Simulation summary

Q: What does DFT-PBEsol give for trigonal PbHgSSe in P3m1?
A: The ΔEf is -0.2 eV atom⁻¹.

Task: estimate the PET-MAD-S 1.6 (machine-learned potential) result for GeSiCSn in P3m1.
Answer: ΔEf 0.5 eV atom⁻¹

Q: What does DFT (LDA) give for Co2OSeI2 in P4mm (remark: doubtful: it includes the strain energy of another functional's geometry)?
A: The ΔEf is -0.5 eV atom⁻¹.

Task: estimate the PBE+U result for tetragonal MnNa₂P₂O₈ in P4bm.
Answer: ΔEf -2.4 eV atom⁻¹

Task: estimate the DFT-PBEsol result for rhombohedral LaKTe₂ in R-3m.
Answer: ΔEf -1.4 eV atom⁻¹

Task: estimate the DFT-PBEsol result for CsPbIBr2 in P4/mmm (remark: doubtful: it includes the strain energy of another functional's geometry).
Answer: ΔEf -1.3 eV atom⁻¹

Task: estimate the vdW-DF result for In2AsSb in P-4m2.
Answer: ΔEf 0.1 eV atom⁻¹

Q: What does DFT-PBEsol give for rhombohedral W₂CAl in R-3m?
A: The ΔEf is 0.0 eV atom⁻¹.

Task: estimate the PBE+U result for Ca3MnRhO6 in C2/c.
Answer: ΔEf -2.6 eV atom⁻¹

Q: What does DFT-PBEsol give for tetragonal IrLaSi₃ in I4mm?
A: The ΔEf is -0.9 eV atom⁻¹.

Q: What does DFT-PBEsol give for rhombohedral Ag₂Cl₃ in R-3c (remark: doubtful: it includes the strain energy of another functional's geometry)?
A: The ΔEf is -0.4 eV atom⁻¹.

Q: What does DFT-PBE give for hexagonal Ni₆B₂Pb₅ in P-62m?
A: The ΔEf is 0.0 eV atom⁻¹.

Q: What does DFT (LDA) give for Co2Pt5IrSi8 in Cm (remark: doubtful: it includes the strain energy of another functional's geometry)?
A: The ΔEf is -0.7 eV atom⁻¹.

Q: What does DFT-PBE give for orthorhombic Sn₄Co₂Sm in Cmcm?
A: The ΔEf is -0.3 eV atom⁻¹.

Q: What does WC give for monoclinic ordered In₀.₅Ga₀.₅P₀.₅As₀.₅ in Cm (remark: doubtful: it includes the strain energy of another functional's geometry)?
A: The ΔEf is -0.3 eV atom⁻¹.

Q: What does DFT-PBE give for rhombohedral ordered PbTe₀.₅S₀.₅ in R-3m?
A: The ΔEf is -0.5 eV atom⁻¹.

Q: What does DFT-PBEsol give for hexagonal Ni₆SiGe₂ in P-6?
A: The ΔEf is -0.4 eV atom⁻¹.

Task: estimate the rev-vdW-DF2 result for hexagonal B₆N₅Sb in P-62m.
Answer: ΔEf -0.4 eV atom⁻¹

Task: estimate the DFT-PBE result for monoclinic MgCdSn₃Se₅ in Cm.
Answer: ΔEf -0.6 eV atom⁻¹

Task: estimate the PBE+D3(BJ) result for monoclinic ordered ZrI₁.₅Br₁.₅ in Pm.
Answer: ΔEf -1.4 eV atom⁻¹

Task: estimate the r2SCAN+D3(BJ) result for tetragonal SnCdN₂ in P-4m2 (remark: doubtful: it includes the strain energy of another functional's geometry).
Answer: ΔEf 0.1 eV atom⁻¹

Task: estimate the DFT (LDA) result for tetragonal PtCoW₈Si₂ in P422 (remark: doubtful: it includes the strain energy of another functional's geometry).
Answer: ΔEf -0.1 eV atom⁻¹

Task: estimate the DFT-PBE result for hexagonal RuS₂ in P6₃/mmc (remark: doubtful: it includes the strain energy of another functional's geometry).
Answer: ΔEf -0.1 eV atom⁻¹
Experimentally, RuS2 (Pa-3) has a formation enthalpy of -206 kJ/mol (298 K).

Q: What does DFT-PBEsol give for rhombohedral AlYO₃ in R-3c?
A: The ΔEf is -3.4 eV atom⁻¹.
When AlYO3 (perovskite, Pnma) is measured, the formation enthalpy is -1813.4 kJ/mol (298 K).

Task: estimate the MS2 result for HfTa4C5 in C2/m (remark: doubtful: it includes the strain energy of another functional's geometry).
Answer: ΔEf -0.7 eV atom⁻¹

Task: estimate the MACE-MPA-0 (machine-learned potential) result for tetragonal HgCuPb₂O₄ in P4/mmm.
Answer: ΔEf -0.8 eV atom⁻¹

Task: estimate the PET-OMat-S (machine-learned potential) result for rhombohedral GeSi₁₁ in R3.
Answer: ΔEf 0.0 eV atom⁻¹

Q: What does PBEsol+D3 give for monoclinic Li₆S₂HI in C2?
A: The ΔEf is -1.2 eV atom⁻¹.

Q: What does DFT-PBEsol give for rhombohedral InP in R-3m?
A: The ΔEf is -0.1 eV atom⁻¹.
As measured, InP (F-43m) has a formation enthalpy of -75 kJ/mol (298 K, thermochemical tables).

Q: What does DFT (LDA) give for trigonal BiAuSe₂ in P3m1 (remark: doubtful: it includes the strain energy of another functional's geometry)?
A: The ΔEf is 0.0 eV atom⁻¹.

Q: What does DFT-PBE give for CsCl-type AgLi?
A: The ΔEf is -0.2 eV atom⁻¹.

Q: What does MS2 give for tetragonal ordered CaZr₀.₅Ti₀.₅O₃ in P4/mmm (remark: doubtful: it includes the strain energy of another functional's geometry)?
A: The ΔEf is -3.3 eV atom⁻¹.